Simulation summary

DFT (r2SCAN) predicts that RaSrSTe (P2/m, monoclinic) (Pm ordered phase, 67% dissimilar pairs) has a volume of 37.5 Å³/atom.
hybrid DFT (HSE06) predicts that Hg3ZnSTe3 (R3m, rhombohedral) has a volume of 31.2 Å³/atom.
DFT (PBEsol) gives CuNi2In2 (P-3m1) a volume of 15.5 Å³/atom.
DFT (PBEsol) predicts that ordered Al0.5Ga0.5B2 (Immm, orthorhombic) has a volume of 8.9 Å³/atom.
DFT (PBEsol) predicts that Hg4SSe2Te (P-4m2, tetragonal) has a volume of 29.4 Å³/atom.
MACE-MPA-0+D3(BJ) (machine-learned potential) predicts that Te4As3PSe2 (Cm) has a volume of 25.6 Å³/atom.
Tersoff (force field) predicts that Ge (C2/m, monoclinic) has a volume of 24.0 Å³/atom. Experimentally, Ge (Fd-3m) has a volume of 22.63 Å³/atom (298 K, diffraction).
HISS predicts that Zr2RuSi3 (P63/mmc, hexagonal) has a volume of 15.0 Å³/atom.